Simulation summary

Compound, Space group, Theory, Remark, Formation enthalpy [eV/atom], experiment
Al10Sb5PAs4, P1, DFT (r2SCAN), doubtful: it includes the strain energy of another functional's geometry, -0.4, -
alpha-KHF2, I4/mcm, PET-MAD-S 1.6+D3(BJ) (machine-learned potential), -, -2.5, "formation enthalpy = -927.8 kJ/mol (298.15 K, evaluated thermochemical table)"